Within DFT (PBEsol), Cs2Rb2BeAsP in R3m (+2.25% biaxial strain in the (0001) plane) (remark: without LO-TO splitting) is found to have a top zone-centre optical mode of 809 cm^-1.

Within DFT (PBEsol), BaBiBrCa in R-3m (remark: without LO-TO splitting) is found to have a top zone-centre optical mode of 169 cm^-1.

Within HSE06 hybrid DFT, Cd4Sr in I4/mmm (on the lattice of SrIn4) (remark: without LO-TO splitting) is found to have a top zone-centre optical mode of 124 cm^-1.

Ba2HfS4 in I4/mmm (-1.5% biaxial strain in the (001) plane) was studied in r2SCAN meta-GGA (remark: without LO-TO splitting), where its top zone-centre optical mode equals 391 cm^-1.

Within HSE06 hybrid DFT, LaSi2Y in Amm2 (remark: without LO-TO splitting) is found to have a top zone-centre optical mode of 325 cm^-1.

D022 Ni3V (-0.75% biaxial strain in the (001) plane) was studied in HSE06 hybrid DFT (remark: without LO-TO splitting), where its top zone-centre optical mode equals 294 cm^-1.

Hf2KLaO6 in C2/m was studied in r2SCAN meta-GGA (remark: without LO-TO splitting), where its top zone-centre optical mode equals 774 cm^-1.

AsBGaSb in Pmm2 was studied in PET-MAD-S 1.6 (machine-learned potential) (remark: without LO-TO splitting), where its top zone-centre optical mode equals 573 cm^-1.

Within DFT (PBEsol), Al2GaP3 in P3m1 (at 1.5 GPa) (remark: without LO-TO splitting) is found to have a top zone-centre optical mode of 450 cm^-1.

Within DFT-LDA, Ba3MgO in Pm-3m (+2% biaxial strain in the (001) plane, other dimensions held) (remark: without LO-TO splitting) is found to have a top zone-centre optical mode of 158 cm^-1.

indium nitride (InN) in P-6m2 was studied in DFT (PBEsol) (remark: without LO-TO splitting), where its top zone-centre optical mode equals 296 cm^-1. Experiment gives InN (F-43m) a highest zone-centre phonon of 457 cm⁻¹ (film, Raman scattering).

Within r2SCAN meta-GGA, Ba4O5Pb in I4 (remark: without LO-TO splitting) is found to have a top zone-centre optical mode of 405 cm^-1.

Within MACE-MPA-0 (machine-learned potential), LiSc2TaO6 in R3 (+0.75% biaxial strain in the (0001) plane) (remark: without LO-TO splitting) is found to have a top zone-centre optical mode of 722 cm^-1.

Within DFT (PBEsol), CdIn4P4S in R3m (remark: without LO-TO splitting) is found to have a top zone-centre optical mode of 326 cm^-1.

Within DFT (PBEsol), MgZnZr in P4/nmm (remark: without LO-TO splitting) is found to have a top zone-centre optical mode of 239 cm^-1.

ordered Hf0.5Zr1.5Pt in P4mm was studied in HSE06 hybrid DFT (remark: without LO-TO splitting), where its top zone-centre optical mode equals 233 cm^-1.